Calculated properties

[r2SCAN+U, with Eu²⁺ and U = 5 eV] BEuInS4 (P-42c): lowest empty 4f level in r2SCAN+U = 10.3 eV, position of the highest occupied 4f level (r2SCAN+U) = 0.0 eV
[G0W0 from HSE06] BaBiF6 (P1): minimum direct G0W0 band gap (HSE06 starting point) = 4.76 eV, minimum direct gap minus fundamental gap (G0W0 on HSE06) = 0.27 eV
[HSE] Lu2HO2F (P42mc): calculated minimum direct energy gap = 6.25 eV
[r2SCAN+U] Cr2O8Si2Th (P422): cell volume per atom = 11.1 A^3/atom
[r²SCAN] AsLa3O6 (P1): cell volume per atom = 16.1 A^3/atom
[TASK] CdCl4Na2 (Imma): excess of the minimum direct energy gap over E_g (DFT, TASK functional) = 0.00 eV
[GGA-PBE] Cu2S3Sr2 (R-3m), spin-restricted: cell volume per atom = 21.3 A^3/atom
[r2SCAN+rVV10] CsCuF4 (I4/mcm): cell volume per atom = 18.6 A^3/atom
[HSE] hexagonal gallium monotelluride: calculated minimum direct energy gap = 1.49 eV [observed: GaTe (P63/mmc): smallest direct gap = 1.45 eV (film, optical transmission)]
[r²SCAN] YZrFe8B2 (P6/mmm): maximum magnetic moment on an individual atom = 2.77 μB, magnetization = 1.25 T, magnitude of the spin polarisation of the Fermi-level density of states = 12 %, lowest energy among non-FM spin configurations, referenced to FM = 11 meV per magnetic atom
[r²SCAN] Cu3Sn (P63/mmc): D_calc = 9.14 g/cm³, E_hull (compound itself excluded from the hull) = 26 meV per atom, E_coh = 3.71 eV/atom, density of states at the Fermi energy = 0.25 per eV per atom [observed: Cu3Sn (phase not stated): density = 8.9 g/cm³ (298 K)]
[GGA-PBE] samarium tantalum oxynitride (P212121): ΔE_f = -1.91 eV/atom
[r²SCAN] CsCuF6 (R-3m): D_calc = 3.76 g/cm³, E_hull (compound itself excluded from the hull) = 25 meV per atom, E_coh = 2.88 eV/atom
[GGA-PBE] LaMo4P12 (Im-3): magnetization M = 0.00 μ_B/atom
[r2SCAN+rVV10] BaCu2P4 (I4/mmm): magnetization M = 0.00 μ_B/atom
[PBEsol+DMFT at 600 K, paramagnetic] Ni(OH)3 (R3), double counting: following, kelvin: 600: calculated paramagnetic-phase band gap from dynamical mean-field theory = 1.6 eV, maximum persistent local magnetic moment along one axis in the paramagnetic state (DMFT) = 1.8 μB, max. local √⟨m_z²⟩ (DMFT) = 1.84 μB
[GGA-PBE] Be4Ni4Tm (I4/mmm) (remark: 4f moments left out): magnetization M = 0.00 μ_B/atom
[r2SCAN+U+rVV10] Br2ClCo2I (P2221): largest altermagnetic band splitting = 0.24 eV, average altermagnetic spin splitting = 0.044 eV, E(lowest non-altermagnetic order) − E(lowest altermagnetic order) = 5.5 meV per magnetic atom
[r²SCAN] Li4Ta4S11 (C2/m): ΔE_f = -1.21 eV/atom
[r2SCAN+rVV10] In4SnTeSe4 (R3m): D_calc = 5.49 g/cm³, E_hull (compound itself excluded from the hull) = 25 meV per atom, E_coh = 3.29 eV/atom
[r2SCAN+rVV10] ClCsRb (R3m): ΔE_f = -1.47 eV/atom
[r²SCAN] SmAl2Ge2 (P-3m1): cell volume per atom = 21.2 A^3/atom
[r²SCAN] TiNiGa (P-62m): maximum magnetic moment on an individual atom = 0.16 μB, magnetization = 0.09 T, magnitude of the spin polarisation of the Fermi-level density of states = 51 %, lowest energy among non-FM spin configurations, referenced to FM = 2 meV per magnetic atom
[HSE] tristrontium diphosphide (Pnma): calculated band gap = 1.29 eV